Calculated properties

crystal & space group & system & method & remark & result & measured \\
\hline
Cu2CdSnTe4 & I-42m & - & GAM & without LO-TO splitting & highest zone-center phonon frequency 166 cm⁻¹ & highest zone-centre phonon 196 cm⁻¹ (powder, Raman) \\
In$_2$Al$_2$SbAs$_3$ & #115 & -0.75% strain applied along the [001] axis & HSE06 & - & lowest optical phonon at the zone centre (negative if imaginary) 41.60 cm⁻¹ & - \\
ZnHgTe$_2$ & #156 & +1.5% (11$\bar{2}$0) biaxial strain & SevenNet-l3i5 (machine-learned potential) & - & lowest optical phonon at the zone centre (negative if imaginary) 20.12 cm⁻¹ & - \\
CaIn2SnO6 & R3 & - & r2SCAN & - & lowest optical phonon at the zone centre (negative if imaginary) 135.3 cm⁻¹ & - \\